First-principles data

Co$_2$PdNi (R-3m) by EAM (force field) => lowest optical phonon at the zone centre (negative if imaginary) 42.42 cm⁻¹
B2 CoFe (Pm-3m), (110) surface, 6.0 Å film by DFT (PBE) => surface energy 2.32 J/m²
BaNCSI (P2$_1$/m) by DFT (PBEsol) => density 4.129 g/cm³, mean distance to the nearest neighbour 2.066 Å, lattice constant a 6.131 Å, lattice constant b 4.689 Å, lattice constant c 9.075 Å, β of the conventional cell 96.44 °
marcasite LiO$_2$(001) slab (Pnnm), slab thickness = 6.6 Å by DFT (PBEsol) => calculated band gap 0.00 eV
Pt2GaSb (Pmn21) by DFT (PBEsol) => density of states within about 0.2 eV of the Fermi level 0.257 states/eV per atom
Mo$_6$AlPt (Pm-3) by PET-OMat-S (machine-learned potential) => transverse speed of sound in a polycrystal 2.886 km/s, elastic Debye temperature 385.8 K
15R-SiC (R3m) by PBEsol+D3(BJ) => calculated widest gap near the Fermi level 1.838 eV, calculated gap between filled and empty levels 1.838 eV [measured: band gap = 3.0 eV (15R, indirect)]
ordered Ga$_{0.25}$Al$_{0.75}$N (Cm) by HSE06@PBE => calculated band gap 4.66 eV [measured: Ga0.25Al0.75N (alloy, wurtzite, P63mc): band gap = 5.25 eV (film, 300 K, deep-UV photoluminescence)]